DFT results

MgCd2Zn3Te6 (space group Cm) by r2SCAN meta-GGA => shortest Mg nearest-neighbour distance 2.748 Å, longest Mg–neighbour distance in the first coordination sphere 2.798 Å
IrNi7 (space group Fm-3m) by PBEsol+DMFT => maximum PM-phase persistent d-shell moment 0.455 μ_B, largest instantaneous d-shell magnetic moment 1.049 μ_B, mass enhancement m*/m 1.974
RhAs (space group Pnma) by DFT (PBEsol) => volume per atom 15.3 Å^3/atom; vs measured: volume = 15.09 Å³/atom (diffraction)
Ru9Ir (space group P-6m2) by r2SCAN meta-GGA => electronic DOS in a window of about ±0.2 eV centered on the Fermi energy 0.790 states/eV per atom
Mo2WRu4Co (space group C2/m), at 2.5 GPa by r2SCAN meta-GGA => longest Ru–neighbour distance in the first coordination sphere 2.713 Å, volume strain εV -0.800 %
Au2Cu3 (space group I4/mmm) by PET-MAD-S 1.6 (machine-learned potential) => elastic modulus C11 128.9 GPa, elastic modulus C12 141.9 GPa, elastic modulus C13 133.0 GPa, elastic modulus C33 179.5 GPa, elastic modulus C44 70.22 GPa
Pd4In3Sn3 (space group P3m1) by r2SCAN meta-GGA (remark: doubtful) => electronic DOS in a window of about ±0.2 eV centered on the Fermi energy 0.340 states/eV per atom
LiZnSeH (space group R-3m) by DFT (PBEsol) => mh* (harmonic average over directions) 0.479 m_e
Mg3YLu2Co2Au (space group Amm2) by TM => electronic DOS in a window of about ±0.2 eV centered on the Fermi energy 0.797 states/eV per atom
Pb2ZnReO6 (space group I4/m) by DFT (PBEsol) => volume per atom 12.5 Å^3/atom
Co4AgRu5 (space group P4/mmm), -1% uniaxial strain along [100] by r2SCAN meta-GGA (remark: doubtful) => net spin moment 0.73 Bohr magnetons per atom
ordered Hf0.5Zr0.5Pt6In (space group I4/mmm), +3% biaxial strain in the (110) plane by HSE06 hybrid DFT => volume per atom 16.4 Å^3/atom